monoclinic W2SnS3Se3 [Cm], +1.6% biaxial strain in (001), no Poisson relaxation
functional: r²SCAN+D3(BJ)
remark: without LO-TO splitting
top optical phonon: 380 cm⁻¹

monoclinic CsZnAs [C2/m], pressure: 2 GPa
functional: GGA-PBEsol
lowest optical phonon at the zone centre (negative if imaginary): 42.34 cm⁻¹

NbGaF6 [P312]
functional: HSE
computed band gap: 4.2 eV

rock-salt SrO [Fm-3m]
functional: rigid-ion Morse (force field)
volume: 17 Å³ per atom
experiment: volume 17.01 Å³/atom (diffraction)

orthorhombic YAuC2 [Amm2]
functional: GGA-PBEsol
remark: doubtful: it relaxed to a cell whose proportions differ from the given one's by over 8%
energy of formation: 0.2 eV per atom

Hg2Zn2SSe3 [R3m]
functional: MACE-MPA-0 (machine-learned potential)
lowest optical phonon at the zone centre (negative if imaginary): 18.14 cm⁻¹

tetragonal V2NiPd5 [I4/mmm]
functional: SevenNet-l3i5 (machine-learned potential)
energy of formation: -0.2 eV per atom

tetragonal SnSi2 [I4_1/amd]
functional: PET-MAD-S 1.6 (machine-learned potential)
energy of formation: 0.1 eV per atom

cubic MgZnK2F6 [Fm-3m]
functional: HSE
mean electron mass: 0.52 electron masses

3R-AgAlO2, -1.5% equibiaxial strain in (10-10)
functional: r²SCAN
lattice constant a: 2.885 Å
lattice constant c: 18.11 Å
density: 6.442 g/cm³
mean distance to the nearest neighbour: 1.942 Å
shortest distance from Ag to its first shell of neighbours: 2.076 Å
longest distance from Ag to its first shell of neighbours: 2.076 Å
experiment: unstrained AgAlO2 (R-3m): a = 2.89, c = 18.27 Å

tetragonal AgIr7 [P4/mmm], -1.5% equibiaxial strain in (110)
functional: HSE
density of states within about 0.2 eV of the Fermi level: 0.675 states/eV per atom
energy relative to the unstrained cell: 11.45 meV/atom
mean in-plane stress, positive in tension: -8.736 GPa

In4P3Sb [I-42m]
functional: GGA-PBEsol
elastic Debye temperature: 260.7 K

hexagonal VP [P6_3/mmc], wurtzite-type initial configuration
functional: r²SCAN
resistivity from phonons at 300 K (in the basal plane): 66.05 μΩ cm
electrons' mean free path at 300 K: 5.090 nm

cubic MgScPtAg [F-43m]
functional: r²SCAN
computed band gap: 0.0 eV

tetragonal Nb2IrPt5 [I4/mmm]
functional: r²SCAN
volume: 16 Å³ per atom

Sr2PtH4 [I4/mmm]
functional: GGA-PBEsol
remark: doubtful: the k-mesh, or the interpolation on it, may be too coarse
static permittivity: 16

Hf3In [Fmmm]
functional: r²SCAN+D3(BJ)-ATM
volume: 22 Å³ per atom

tetragonal Ba2GeTe2F2 [P-4m2]
functional: PBEsol+SOC
remark: without LO-TO splitting
top optical phonon: 246 cm⁻¹

tetragonal Au2CuZn [P4/mmm]
functional: LAK
remark: doubtful
mean Fermi velocity: 12.49 10⁵ m/s

tetragonal BaInSiF [P4/nmm]
functional: v2-sregTM
density of states within about 0.2 eV of the Fermi level: 0.122 states/eV per atom

Sr2CaI6 [P-62m]
functional: r²SCAN+D3(BJ)-ATM
volume: 36 Å³ per atom

trigonal PdSe2 [P-3m1], fixed PdTe2 cell
functional: HSE
density of states within about 0.2 eV of the Fermi level: 0.353 states/eV per atom
mean Fermi velocity: 4.034 10⁵ m/s

trigonal Ga2Al2P3N [P3m1]
functional: GGA-PBEsol
volume: 18 Å³ per atom

Nd2BiO2 [I4/mmm]
functional: GGA-PBEsol
density: 8.361 g/cm³
mean distance to the nearest neighbour: 2.538 Å
lattice constant a: 3.927 Å
mean distance from the Nd site to its 4 nearest neighbours: 2.278 Å
experiment: a = 3.993 Å (powder)